Computed values

Task: estimate the DFT-HSE06 result for rhombohedral BaGeF6 in No. 166.
Answer: calculated energy gap 7.94 eV

Experimentally, unstrained Cu (Fm-3m) has a volume of 11.49 Å³/atom (180 K, diffraction).
Q: What does DFT-PBE give for fcc Cu (+1.6% [110] uniaxial strain)?
A: The volume per atom is 12.1 Å^3/atom.

Experimentally, NaAlH4 (I41/a) has a volume of 11.92 Å³/atom (diffraction).
Q: What does PBE+D3(BJ) give for tetragonal NaAlH4 in No. 88?
A: The volume per atom is 10.8 Å^3/atom.

Task: estimate the MACE-MPA-0 (machine-learned potential) result for TiSnSe in P3m1.
Answer: volume per atom 21.6 Å^3/atom

Q: What does LAK give for cubic LaAlO3 (under biaxial strain of +1% in the (001) plane, other dimensions fixed) (remark: doubtful)?
A: The directional harmonic mean hole mass ⟨1/m_h*⟩⁻¹ is 0.940 m_e.

Q: What does DFT-r2SCAN give for hexagonal CsCdBr3 in No. 194 (+1% [0001] uniaxial strain) (remark: doubtful)?
A: The directional harmonic mean hole mass ⟨1/m_h*⟩⁻¹ is 0.963 m_e.

Task: estimate the DFT-PBEsol result for cubic ordered Mg0.75Cd0.25O in No. 221 (at 3 gigapascals).
Answer: calculated direct gap E_g,dir 3.168 eV

Task: estimate the DFT-PBEsol result for Ge3SiO8 in P2 (-0.75% biaxial strain in the (100) plane).
Answer: strain energy E_s 1.682 meV per atom and direction-averaged in-plane stress σ_ip (positive for tension) -3.718 GPa

Task: estimate the EAM (force field) result for trigonal FeCo8Ni in No. 156.
Answer: frequency of the lowest Γ-point optical mode (negative values denote imaginary frequencies) 40.70 1/cm

Task: estimate the SevenNet-0 (machine-learned potential) result for monoclinic ordered Si0.5Sn0.5 in No. 8.
Answer: E_form 0.15 eV atom⁻¹

Task: estimate the MACE-MPA-0 (machine-learned potential) result for Zr2HfSnTe8 in P2/m.
Answer: E_form -0.69 eV atom⁻¹

Q: What does DFT-r2SCAN give for orthorhombic ZnSnSSe in No. 38 (at 6 gigapascals)?
A: The calculated energy gap is 0.00 eV.